Simulation summary

θ-Al2O3 in C2/m, (100) surface, 5.8 Å film / HSE06@PBE / theoretical energy band gap: 5.98 eV [experiment: bulk Al2O3 (θ, C2/m): band gap 7.4 eV]
hexagonal WO3 in P6/mmm / HSE06 / theoretical energy band gap: 1.72 eV [experiment: WO3 (P6/mmm): band gap 2.81 eV (nanostructure, UV-vis diffuse reflectance)]
ordered Mg0.5Zn0.5O in Pmn2_1, orthorhombic / PBE+D3(BJ) / theoretical energy band gap: 1.93 eV [experiment: Mg0.5Zn0.5O (alloy, P63mc): band gap 4.5 eV (film)]
PdPtSe2S2 in P-1, triclinic / rev-vdW-DF2 / theoretical energy band gap: 0.27 eV
ordered Al0.5Ga0.5P0.25As0.75 in Amm2, orthorhombic / HSEsol / theoretical energy band gap: 1.88 eV
La2HgPbSi2 (lanthanum mercury lead silicide) in Imm2, orthorhombic, (010) surface plane, 9.1 Å thick layer / PBEsol / theoretical energy band gap: 0.00 eV
ordered Hf0.5Zr0.5O2 in P2_1/c, monoclinic, (001) surface plane, 5.4 Å thick layer / HSE03 / theoretical energy band gap: 4.81 eV
NaLiTa2O6 in R3 / PBE0@PBE / theoretical energy band gap: 7.16 eV